When tetragonal Cd8 Mg27 Sn1 Te36 [P4̄m2] is calculated with HSEsol, the enthalpy of formation is -0.87 eV per atom.
We ran r2SCAN+rVV10 on trigonal Bi2 C3 Nb4 [P3̄m1] and found that its density ρ is 9.35 g/cm³, its energy above the convex hull of competing phases is 67 meV per atom, its cohesive energy (E_coh) is 6.62 eV per atom and its density of states at the Fermi energy is 0.38 per eV per atom.
We ran r²SCAN on orthorhombic Ge3 Mn1 Mo1 Nb1 Zr3 [Pmn2₁] and found that its modulus of rigidity is 71 GPa and its elastic modulus (E) is 182 GPa.
When triclinic O17 S6 [P1] is calculated with G₀W₀@r2SCAN, before the exciton, the calculated G0W0 band gap without excitonic effects is 6.44 eV.
We ran HSEsol on K40Cu7AsO16Se8 [Fmm2] and found that its magnetization M is 0.00 μB per atom.
When rhombohedral Ag1 K3 Te1 [R3c] is calculated with r2SCAN+rVV10, the modulus of rigidity is 2 GPa and the elastic modulus (E) is 6 GPa.
When the (010) facet of orthorhombic Li3 Sb1 Se4 [Pmn2₁] is calculated with r2SCAN+rVV10, the ionization energy is 6.16 eV.
We ran r²SCAN on the (103) facet of tetragonal Co2 Si2 Y1 [I4/mmm] (no spin) and found that its surface energy γ is 1.93 J/m2.
When the (120) surface of AcNbO4 [P21/c] is calculated with r2SCAN+rVV10, the surface energy γ is 0.86 J/m2.
We ran r²SCAN on Ba2PbTiO6 [Pc] and found that its magnetization M is 0.00 μB per atom.
When HfSn3O8 [Pmmm] is calculated with r²SCAN, the enthalpy of formation is -2.34 eV per atom.
We ran r²SCAN on orthorhombic Al1 Au4 Cr1 [Pmmm] and found that its largest atomic magnetic moment is 3.64 μ_B, its spontaneous magnetization is 0.00 T, its absolute spin polarisation at the Fermi level is 0.00 % and its energy of the lowest non-ferromagnetic order relative to the ferromagnetic state is -102 meV per magnetic atom.
We ran r²SCAN on zeta-V2O5 [C2/m] and found that its incompressibility is 64 GPa. When V2O5 (Pmmn) is measured, the bulk modulus is 50 GPa.
When monoclinic Ag5 Nb8 O24 [P2/m] is calculated with r²SCAN, the density ρ is 4.88 g/cm³, the energy above the convex hull of competing phases is 96 meV per atom, the cohesive energy (E_coh) is 5.76 eV per atom and the density of states at the Fermi energy is 0.14 per eV per atom.
We ran r2SCAN+rVV10 on PaCo2 [P-3m1] (remark: the magnetic order is undecided) and found that its magnetization M is 0.40 μB per atom.
We ran r²SCAN on monoclinic O5 Si2 Sn1 [P2₁/c] and found that its modulus of rigidity is 25 GPa and its elastic modulus (E) is 54 GPa.
We ran r²SCAN on monoclinic Cu3 Ni9 V3 Zn1 [P2₁/m] and found that its incompressibility is 211 GPa.
When tetragonal S1 Si1 Ta1 [P4/nmm] is calculated with r²SCAN, the calculated bandgap energy is 0.00 eV.
When orthorhombic Cu3 La1 [Cmcm] is calculated with r²SCAN, the enthalpy of formation is -0.11 eV per atom.
When the (010) facet of triclinic N18 Ta35 W1 [P1] is calculated with r²SCAN, the surface energy γ is 2.98 J/m2.
We ran r²SCAN on orthorhombic F1 Mo1 N1 [Pmma] and found that its atomic volume is 11.5 Å³/atom.
We ran r²SCAN on 2H-BaMnO3 [P63/mmc] and found that its atomic volume is 13.6 Å³/atom. Measurements on it find a volume of 13.54 Å³/atom (diffraction).
When monoclinic O13 Ta2 Ti4 [P2/m] is calculated with r²SCAN, the enthalpy of formation is -3.22 eV per atom.
We ran r²SCAN on Ti3Al2Si4 [Imm2] and found that its density ρ is 3.89 g/cm³, its energy above the convex hull of competing phases is 24 meV per atom, its cohesive energy (E_coh) is 4.97 eV per atom and its density of states at the Fermi energy is 0.48 per eV per atom.